## CdZnSn2O6 (R3), R3 order with 77% unlike pairs
MACE-MPA-0+D3(BJ) (machine-learned potential) results
cell volume per atom: 12.2 A^3/atom

## Ag, at 7.5 GPa
GFN1-xTB (tight binding) results
cell volume per atom: 17.9 A^3/atom
experiment: Ag (Fm-3m) at ambient pressure: volume 16.87 Å³/atom (diffraction)

## CoPt3Ni4Si8 (Cm), -1.5% uniaxial strain along [001]
r2SCAN+rVV10 results
cell volume per atom: 12.9 A^3/atom

## LiInPBr (R3m)
PBE+D3(BJ) results
cell volume per atom: 22.7 A^3/atom

## CaC2-I
GGA-PBE results
cell volume per atom: 16.2 A^3/atom
experiment: CaC2 (P-1): volume 16.32 Å³/atom (diffraction)

## K2HfMoO6 (P4/mmm)
GGA-PBEsol results
cell volume per atom: 12.9 A^3/atom

## L10 FeNi (P4/mmm), +2% biaxial strain in the (001) plane
DFT-LDA results
cell volume per atom: 10.6 A^3/atom
experiment: unstrained FeNi (P4/mmm): volume 11.49 Å³/atom (diffraction)

## ZrNb2N3 (Immm), -1.2% biaxial strain in the (100) plane
GGA-PBE results
cell volume per atom: 11.1 A^3/atom

## Fe5ZnO8 (F-43m)
MACE-MPA-0 (machine-learned potential) results
remark: not the ground state
cell volume per atom: 11.5 A^3/atom

## MoVC2 (R-3m)
DFT-LDA results
cell volume per atom: 9.3 A^3/atom

## SiC (R3m)
rev-vdW-DF2 results
cell volume per atom: 15.1 A^3/atom
experiment: SiC (P3m1): volume 10.35 Å³/atom (diffraction)

## CSn3 (P-4m2)
PET-OMat-S (machine-learned potential) results
cell volume per atom: 25.0 A^3/atom

## TaMn2B6 (P6/mmm)
GGA-PBEsol results
cell volume per atom: 7.9 A^3/atom

## WMo2 (I4/mmm)
GGA-PBEsol results
cell volume per atom: 15.5 A^3/atom

## TaTiRu2Rh2Co2 (Pmmm), +2.4% biaxial strain in the (001) plane
GGA-PBEsol results
cell volume per atom: 13.5 A^3/atom

## Ru3Co (Imm2), +3% uniaxial strain along [010]
GGA-PBEsol results
cell volume per atom: 12.8 A^3/atom

## TiSiC2 (P63mc)
DFT-LDA results
cell volume per atom: 11.3 A^3/atom

## BaSrTi2O6 (P4/mmm), +2% uniaxial strain along [110]
MACE-MPA-0 (machine-learned potential) results
cell volume per atom: 12.8 A^3/atom

## Hf3ZrCN3 (Pm)
PET-OMAD-S (machine-learned potential) results
cell volume per atom: 11.7 A^3/atom

## WNbSe2Te2 (P3m1)
rev-vdW-DF2 results
cell volume per atom: 23.8 A^3/atom

## wurtzite BP (P63mc)
DFT-LDA results
cell volume per atom: 11.3 A^3/atom
experiment: BP (F-43m): volume 11.68 Å³/atom (diffraction)

## Na2PdC2 (P-3m1), +1% biaxial strain in the (0001) plane
GGA-PBE results
cell volume per atom: 18.8 A^3/atom

## InGa3Se3S (P3m1), -2.4% biaxial strain in the (0001) plane
SevenNet-l3i5+D3(BJ) (machine-learned potential) results
cell volume per atom: 24.3 A^3/atom

## VZrCN (R3m)
GGA-PBEsol results
cell volume per atom: 10.4 A^3/atom

## Ga3AlAs4 (P-4m2), -1% biaxial strain in the (001) plane
GGA-PBE results
cell volume per atom: 23.4 A^3/atom

## Hg2SSe (P3m1), -1.5% biaxial strain in the (0001) plane
PET-OMat-S (machine-learned potential) results
cell volume per atom: 28.4 A^3/atom

## Si2N2O (Cmc21), +2.4% uniaxial strain along [100]
PET-MAD-S 1.6+D3(BJ) (machine-learned potential) results
cell volume per atom: 11.9 A^3/atom
experiment: unstrained Si2N2O (Cmc21): volume 11.82 Å³/atom (diffraction)

## La5Co3Al2 (I213)
GGA-PBE results
cell volume per atom: 23.5 A^3/atom

## Mg2Zn3O5 (R3m), at 8 GPa
SevenNet-0 (machine-learned potential) results
cell volume per atom: 11.7 A^3/atom

## Al3As2Sb (I-4m2)
DFT-LDA results
cell volume per atom: 24.3 A^3/atom

## RuNiAl2 (P4/mmm), +2% biaxial strain in the (001) plane
GGA-PBEsol results
cell volume per atom: 12.9 A^3/atom

## HfMn6Sn6 (P6/mmm), -0.75% biaxial strain in the (0001) plane
GGA-PBE results
cell volume per atom: 17.2 A^3/atom